Computed values

[TASK] Ba3SiS3O2 (Cmm2, No. 35): median energy of optical transitions = 8.787 eV
[HSE06] Cd2Zn2Se3Te (Cm, No. 8), As-on-Se substitution (site 1 of 6), 1 in 12 (remark: doubtful: it includes the strain energy of another functional's geometry): substitution energy E_sub = 2.3 eV
[HISS] Pt5In (P-62m, No. 189): DOS within ~0.4 eV of E_F = 0.721 states/eV per atom
[SevenNet-l3i5+D3(BJ) (machine-learned potential)] RbKPtTe2(100) slab (Imm2, No. 44), 6.0 Å film: specific surface energy = 0.7 J m⁻²
[HSE06] ScPd4Au3 (I4/mmm), (100) surface, 6.1 Å film (remark: doubtful: it includes the strain energy of another functional's geometry): specific surface energy = 1.4 J m⁻²
[TPSSh] stannite Cu2CdGeSe4 (I-42m): calculated width of the largest electronic gap close to E_F = 0.613 eV, calculated gap between the highest occupied and lowest unoccupied levels = 0.613 eV; vs observed: band gap 1.2 eV (α, stannite type)
[SOGGA] Ru2CoCu (P-6m2, No. 187), neutral Co antisite on the Cu site, 36-atom cell, from the pure elements (remark: doubtful: it includes the strain energy of another functional's geometry): energy of formation = 0.0 eV
[HSE06] K4CdBi2(11-20) slab (R-3m, No. 166), 12.2 Å film: electron affinity (EA) = 2.5 eV
[PET-MAD-S 1.6+D3(BJ) (machine-learned potential)] Hf5S8Se2 (C2/m, No. 12): heat of formation = -1.8 eV atom⁻¹
[PBEsol] YGa2AlN4 (Pmm2, No. 25), neutral Al antisite on the Y site, 32-atom cell, from the pure elements: energy of formation = 0.0 eV
[LDA] Al4TeSeS2 (Cm, No. 8): heat of formation = -0.7 eV atom⁻¹
[HSE06] Zn2SiO4 (I-42d): a-axis length = 7.030 angstrom, c = 6.471 angstrom; vs observed: a = 7.007, c = 6.464 Å (diffraction structure refinement)
[PBEsol] CrZrTaC3 (Imm2, No. 44): DOS within ~0.2 eV of E_F = 0.487 states/eV per atom, near-E_F spin polarization = 38.85 %, G_H = 168.8 GPa, Young's modulus E in the Hill approximation = 416.8 GPa, largest atomic spin magnetic moment = 1.776 μ_B, ν_VRH = 0.235
[HSE06] TaW (P-1, No. 2), Zr-on-Ta substitution (site 3 of 4), 1 in 16: substitution energy E_sub = 0.9 eV
[LDA] ScGeBiTe4 (R3m, No. 160): V/N = 29 Å³/atom
[HSE06] La3AuZn2 (P4/mmm), (110) surface, 5.3 Å film: electron work function = 2.8 eV
[HISS] MnB4, slab model of the (010) surface, about 11 Å thick, with Ga for the outermost B: calculated band-gap energy = 0.0 eV
[HISS] Ag2S3(100) slab (Fdd2, No. 43), 6.0 Å film: electron affinity (EA) = 4.4 eV
[BEEF-vdW] SrY4Se5(110) slab (C2/m, No. 12), 7.7 Å film (remark: doubtful: it includes the strain energy of another functional's geometry): specific surface energy = 0.9 J m⁻²
[LDA] Y3ZnGa2 (P-3m1, No. 164) (remark: doubtful: it includes the strain energy of another functional's geometry): heat of formation = -0.6 eV atom⁻¹
[mBEEF] Mg2Ge2SbAs3 (C2): electron band mass = 0.10 m0
[HSE06] spinel MnFe2O4, Pt-on-Fe substitution, 1 in 8: DOS within ~0.4 eV of E_F = 0.013 states/eV per atom, M_tot per cell = 54 μ_B, largest atomic spin magnetic moment = 4.317 μ_B
[PET-OMat-S (machine-learned potential)] Zr3GeO8 (I-42m), Na substituting for Zr (8-fold site), 1 in 6: substitution energy E_sub = 11.4 eV
[r2SCAN] HgZn2S2Se (R3m, No. 160), neutral Zn antisite on the Hg site, 24-atom cell: mean outward displacement of first-shell atoms from the defect site = -0.154 angstrom, maximum atomic displacement in the host lattice = 0.222 angstrom
[PET-OMat-S (machine-learned potential)] SnGe3 (R3m), neutral Sn interstitial, 32-atom cell, Ge-rich: energy of formation = 1.9 eV
[PET-MAD-S 1.6 (machine-learned potential)] Mg4Ni5Sn6 (Cm, No. 8), neutral Mg vacancy (site 4 of 4), 45-atom cell, from the pure elements: energy of formation = 2.0 eV
[MS-PBEl] PbCdSn2Se4 (Pmmm, No. 47): V/N = 27 Å³/atom
[mBEEF] Ir3Si(101) slab (I4/mcm, No. 140), 8.7 Å film (remark: doubtful: it includes the strain energy of another functional's geometry): specific surface energy = 2.6 J m⁻²
[HSE06] Pt2Cu3Al2(11-20) slab (R3m, No. 160), 6.9 Å film (remark: doubtful: it includes the strain energy of another functional's geometry): specific surface energy = 1.5 J m⁻²
[r2SCAN] ZrNb2Si2C5 (P3m1), N substituting for C (next to 3 Nb and 1 Si), 1 in 20: a-axis length = 3.282 angstrom, c = 13.92 angstrom, average bond length at the dopant site (4 nearest neighbors) = 2.023 angstrom, atomic volume change ΔΩ/Ω_0 = -0.502 %
[PBEsol] Hf4O2N3 (Cm, No. 8): heat of formation = -2.3 eV atom⁻¹
[r2SCAN+SOC] Pt5Cu7 (C2/m), (010) surface, 12.1 Å film: electron work function = 4.8 eV